Computed values

Task: estimate the MACE-MPA-0 (machine-learned potential) result for RuZrSr2O6 in P4/mbm, tetragonal.
Answer: volume per atom 13 Å³ per atom

Task: estimate the PBEsol result for GeSiO4 in P6_3mc, hexagonal (at 5 GPa).
Answer: volume per atom 19 Å³ per atom

Q: What does PET-OMAD-S (machine-learned potential) give for CuGaKAs2 in P-4m2, tetragonal?
A: The volume per atom is 25 Å³ per atom.

Q: What does SevenNet-l3i5 (machine-learned potential) give for alpha-gallium arsenate in P3_121, trigonal (+1% biaxial strain in the (0001) plane)?
A: The volume per atom is 15 Å³ per atom.
In the lab, unstrained GaAsO4 (P3121) shows a volume of 13.63 Å³/atom (293 K, diffraction).

Q: What does LAK give for fcc rhodium?
A: The volume per atom is 14 Å³ per atom.
In the lab, it shows a volume of 13.75 Å³/atom (diffraction).

Task: estimate the LDA result for V2TaHfS8 in P2/m, monoclinic.
Answer: volume per atom 18 Å³ per atom

Task: estimate the r2SCAN result for ZrTi2N3 in Immm (-2% biaxial strain in the (001) plane).
Answer: volume per atom 10 Å³ per atom

Task: estimate the PBEsol result for Cs6OCl4 in R-3c, rhombohedral (+0.8% uniaxial strain along [11-20]).
Answer: volume per atom 37 Å³ per atom
In the lab, unstrained Cs6OCl4 (R-3c) shows a volume of 38.18 Å³/atom (diffraction).

Q: What does PET-MAD-S 1.6 (machine-learned potential) give for Al2W3Ti3C4 in P-3m1, trigonal?
A: The volume per atom is 12 Å³ per atom.

Task: estimate the LAK result for zinc blende ZnTe (-0.5% biaxial strain in the (001) plane).
Answer: volume per atom 30 Å³ per atom
When unstrained ZnTe (F-43m) is measured, the volume is 28.22 Å³/atom (diffraction).

Q: What does rev-vdW-DF2 give for GaIn7Te4Se4 in Pm, monoclinic (+1% uniaxial strain along [100])?
A: The volume per atom is 33 Å³ per atom.

Task: estimate the PBE+U result for Mn3TiY4O14 in R-3m, rhombohedral.
Answer: volume per atom 12 Å³ per atom